First-principles data

| Formula | Space group | Case | Functional | Remark | Result | expt. |
|---|---|---|---|---|---|---|
| intermetallic Fe5Ni3Ir3Ga | C2, monoclinic | - | r2SCAN | - | DOS near EF (about ±0.4 eV) 0.641 states/eV per atom; spin polarization near the Fermi level -54.61 %; max. atomic spin moment ms 3.249 Bohr magnetons | - |
| intermetallic Au2Ag12In5 | C2/m, monoclinic | (110) slab, 13.3 Å film | PBEsol | - | vacuum work function 4.35 eV | - |
| HfZr2C3 (hafnium zirconium carbide) | P-3m1, trigonal | (10-10) slab, 8.5 Å film | PBEsol | - | calculated VBM–CBM gap 0.00 eV | - |
| PtFeO2 (platinum iron oxide) | - | film with its surfaces parallel to the (11-20) planes, about 8 Å thick (on the ordered crystal's own axes), with Co for the outermost Fe | HSE06 | - | calculated VBM–CBM gap 0.00 eV | - |
| intermetallic CaScTiPt2 | I-4m2, tetragonal | (100) slab, 10.9 Å film | HISS | - | DOS near EF (about ±0.2 eV) 0.627 states/eV per atom | - |
| intermetallic BaMg6Zn4 | P-6m2, hexagonal | indium atom occupying a zinc lattice site (InZn) (8-fold site), 1 in 12 | rVV10 | doubtful: it includes the strain energy of another functional's geometry | ΔE_sub -0.09 eV | - |
| Fr2AsCl5 | I4mm | Br substituting for Cl (site 2 of 2), 1 in 20 | HSE06 | - | ΔE_sub 0.28 eV | - |
| Sr2Cu3InGe4 (strontium copper indium germanide) | P-4m2, tetragonal | gallium atom occupying an indium lattice site (GaIn), 1 in 4 | r2SCAN | - | ΔE_sub -0.15 eV | - |
| BiSbTe3 | Pmn21, orthorhombic | - | PET-MAD-S 1.6+D3(BJ) (machine-learned potential) | - | atomic volume 34.3 Å3/atom | - |
| intermetallic PtAu3 | I4/mmm, tetragonal | - | HSE06 | - | calculated VBM–CBM gap 0.00 eV | - |
| Fe2La3Sb3O14 | R-3m, rhombohedral | - | PBEsol | - | DOS near EF (about ±0.4 eV) 0.273 states/eV per atom; spin polarization near the Fermi level -92.56 %; max. atomic spin moment ms 3.677 Bohr magnetons | - |
| intermetallic Nb2TaW6 | C2/m, monoclinic | - | PET-OMat-S (machine-learned potential) | - | heat of formation -0.06 eV per atom | - |
| La2SbSe | R-3m, rhombohedral | (11-20) slab, 8.9 Å film | r2SCAN | - | calculated VBM–CBM gap 0.00 eV | - |
| PtTe2 (platinum telluride) | P63mc, hexagonal | - | r²SCAN+rVV10 | doubtful: it includes the strain energy of another functional's geometry | heat of formation -0.42 eV per atom | PtTe2 (P-3m1): formation enthalpy = -81 kJ/mol, or -0.28 eV/atom (powder, 298.15 K, calorimetry) |
| CsNaHgTe2 | C2/m | neutral Cs vacancy, 30-atom cell | HSE06 | - | calculated width of the largest electronic gap close to EF 2.253 eV; calculated E_LUMO − E_HOMO 0.000 eV; net spin magnetisation per cell 1 Bohr magnetons; max. atomic spin moment ms 0.102 Bohr magnetons | - |
| Ga3B2P3Sb2 | R3m, rhombohedral | (11-20) slab, 3.8 Å film | r²SCAN+SOC | doubtful: it includes the strain energy of another functional's geometry | surface formation energy 0.39 J m⁻² | - |
| intermetallic La3Cu2Al3 | P21/m, monoclinic | nickel atom occupying a copper lattice site (NiCu), 1 in 8 | r2SCAN | - | DOS near EF (about ±0.4 eV) 0.701 states/eV per atom | - |
| InCrO2 (indium chromium oxide) | R-3m, rhombohedral | (11-20) slab, 4.5 Å film | r2SCAN | - | surface formation energy 1.77 J m⁻² | - |
| Ba2Sn2Sb3 (barium tin antimonide) | P-1, triclinic | neutral antimony vacancy (VSb) (site 2 of 3), 28-atom cell | optB88-vdW | - | DOS near EF (about ±0.4 eV) 0.341 states/eV per atom | - |
| ThSi2-type YSi2 | I41/amd, tetragonal | tantalum atom occupying an yttrium lattice site (TaY), 1 in 10 | PBEsol | - | DOS near EF (about ±0.4 eV) 0.431 states/eV per atom | - |
| Rb2CrCl4 (rubidium chromium chloride) | I4/mmm, tetragonal | - | r2SCAN | - | DOS near EF (about ±0.2 eV) 0.115 states/eV per atom; spin polarization near the Fermi level 100 %; max. atomic spin moment ms 3.648 Bohr magnetons | ordered moment = 3.8 μB (K2NiF4 type, for Cr, 4.3 K, neutron scattering) |
| Co3Al | P-6m2 | (11-20) surface, 3.8 Å film | r2SCAN | - | vacuum work function 4.44 eV | - |
| Nb2MoGa2 | P4/mbm | - | PBEsol | - | atomic volume 15.8 Å3/atom | - |
| MnB | Cmcm | (100) surface, 5.8 Å film | r2SCAN | - | surface formation energy 3.29 J m⁻² | - |
| Ra2AsI | R-3m | neutral I interstitial, 28-atom cell | r²SCAN+D3(BJ) | - | net spin magnetisation per cell 1 Bohr magnetons | - |
| Ag3PtF7 (silver platinum fluoride) | Cm, monoclinic | neutral platinum self-interstitial (Pt(i)), 33-atom cell | PBEsol | - | maximum change in position of a host atom 1.793 angstrom | - |
| intermetallic Ag3Zn3Al | P63/m, hexagonal | (0001) slab, 8.9 Å film | r2SCAN | doubtful | DOS near EF (about ±0.2 eV) 0.293 states/eV per atom | - |
| wurtzite-stannite ZnCu2GeS4 | Pmn21, orthorhombic | platinum atom occupying a copper lattice site (PtCu), 1 in 8 | HISS | doubtful | calculated width of the largest electronic gap close to EF 1.525 eV | undoped ZnCu2GeS4 (orthorhombic, Pmn21): band gap = 2.1 eV |
| CuYOSe | P4/nmm, tetragonal | - | r2SCAN | - | hole conductivity effective mass (directional harmonic mean) 0.662 m₀ | - |
| BaIrNiSi2 (barium iridium nickel silicide) | I-4m2, tetragonal | (100) slab, 6.0 Å film | r²SCAN+rVV10 | - | surface formation energy 1.41 J m⁻² | - |
| intermetallic Au2AgSn | P4/mmm, tetragonal | palladium atom occupying a silver lattice site (PdAg), 1 in 8 | r²SCAN+SOC | doubtful: it includes the strain energy of another functional's geometry | ΔE_sub -0.50 eV | - |
| Ti6Bi2N (titanium bismuth nitride) | - | film with its surfaces parallel to the (0001) planes, about 14 Å thick (on the ordered crystal's own axes), with Sc for the outermost Bi | PBEsol | - | magnetic moment 0.18 Bohr magnetons per atom | - |